Within r2SCAN, rhombohedral Cu3Zn2S5 [R3m] is found to have a smallest principal plasma frequency ħω_p of 0.90 eV, an ωp,mid/ωp,max (principal values) of 1, a total solar absorptance of a smooth, flat surface of 46 %, a daylight transmittance at a film thickness of 200 nm of 19 %, a −Re(ε)/Im(ε) at a wavelength of 555 nm of 0.00 and a reflectance (555 nm) of 3 %.
ZnMn3O7 [R-3] was studied in r2SCAN, where its crystal density equals 4.86 g/cc, its decomposition energy ΔEd (compound minus competing phases) equals 27 meV atom⁻¹ and its atomization energy per atom equals 4.76 eV/atom.
The (310) surface of tetragonal CuN3 (cuprous azide) [I41/amd] was studied in r2SCAN+rVV10 (remark: perhaps lowered by a distortion), where its surface energy equals 0.16 J/m^2.
triclinic LiDy4Al2TaO12 [P-1] was studied in r2SCAN+rVV10, where its heat of formation equals -3.58 eV/atom.
cubic LaRu3C (111) [Pm-3m] was studied in r2SCAN+rVV10, where its surface energy equals 2.13 J/m^2.
Within r2SCAN, hexagonal BaGa(BO3)F2 [P63/m] is found to have a heat of formation of -3.06 eV/atom.
Within r2SCAN+D4, orthorhombic HBr (hydrogen bromide) [Pnma] is found to have a bulk modulus of 6 GPa.
Within r2SCAN+rVV10, orthorhombic YWB4 (021) [Cmmm] is found to have a surface energy of 3.08 J/m^2.
orthorhombic IrAsS [Pbca] was studied in HSE06, where its calculated bandgap energy equals 2.45 eV.
rhombohedral ZnBeSiO4 [R3] was studied in r2SCAN, where its V/N equals 10.4 A^3/atom.
Within r2SCAN, Sr4Ti4O11 [P4/mmm] is found to have a G-modulus of 106 GPa and an elastic modulus (E) of 264 GPa.
Within r2SCAN+rVV10, NaSnN [P63mc] is found to have a calculated lowest direct bandgap of 1.79 eV.
monoclinic NbSI2 [C2] was studied in r2SCAN+D4, where its V/N equals 32.2 A^3/atom.
trigonal CaAs2O6 [P-31m] was studied in r2SCAN, where its heat of formation equals -1.94 eV/atom.
Gd2Ge2O7 [Fd-3m] was studied in r2SCAN, Reuss's bound at 300 K, where its r2SCAN-calculated K_Reuss at 300 K equals 202.2 GPa.
Within r2SCAN, hexagonal PbSnIr2O6 (0001) [P63/m] is found to have an ionization potential (IP) of 3.39 eV.
Within r2SCAN, an upper bound, orthorhombic CdZnO2 [Pmn21] is found to have an energy gain from the polar distortion of 22.2 meV atom⁻¹ and a ferroelectric switching barrier of 22.2 meV atom⁻¹.
cubic LiRuAlSi [F-43m] was studied in a learned potential, on a structure that the potential relaxed and DFT didn't, where its V_MLIP (MLIP-relaxed geometry, not DFT-relaxed) equals 12.66 A^3/atom, its MLIP formation energy (MLIP-relaxed structure, no DFT relaxation) equals -0.409 eV/atom and its machine-learned force field energy above the hull of competing phases (MLFF-optimised geometry, not optimised by DFT) equals 148 meV atom⁻¹.
Within HSE06+D3, monoclinic BiSe (bismuth monoselenide) [C2/m] is found to have a calculated bandgap energy of 0.00 eV.
orthorhombic Sr2Sn [Pnma] was studied in r2SCAN, where its V/N equals 38.3 A^3/atom. Measurements on it find a volume of 37.95 Å³/atom (diffraction).
Within HSE06+D3, CdZnCl4 [P-42m] is found to have a calculated lowest direct bandgap of 4.86 eV, a crystal density of 3.38 g/cc and a decomposition energy ΔEd (compound minus competing phases) of 44 meV atom⁻¹.
Within r2SCAN, rhombohedral Sr3Al2O6 (tristrontium aluminate) [R3c] (temperature: 300) is found to have a direction-averaged phonon thermal conductivity of the isotopically pure crystal at 300 K from the Boltzmann transport equation with r2SCAN of 1.05 W m⁻¹ K⁻¹, a Γ_4ph/Γ_total of heat-carrying phonons at 300 K (r2SCAN, BTE) of 17.2 % and a MFP below which phonons contribute 50% of κ_lat at 300 K (r²SCAN, BTE) of 13.3 nm.
hexagonal Hf4InGaC2 [P-6m2] (spin-orbit: if heavy) was studied in the Boltzmann equation for a metal (on r2SCAN's electron-phonon coupling, with PBEsol's spin-orbit correction), where its intrinsic (phonon-limited) resistivity ρe-ph at T = 300 K (r²SCAN plus SOC correction, if any) equals 16.38 micro-ohm cm, its lowest principal value of ρe-ph at 300 K from r2SCAN with any correction for spin-orbit interaction equals 11.49 micro-ohm cm, its maximum-to-minimum directional resistivity ratio from r2SCAN with any spin-orbit coupling correction equals 9.50, its electron MFP at 300 K (r²SCAN, incl. SOC correction if any) equals 12.2 nm, its τ_Drude (300 K, r2SCAN, SOC-corrected where applicable) equals 18.1 fs and its line resistivity at 8 nm linewidth and 300 K (square cross-section, r2SCAN with any spin-orbit coupling correction) equals 20.0 micro-ohm cm.
Within HSEsol, monoclinic CuNOF4 [Cc] is found to have a heat of formation of -1.02 eV/atom.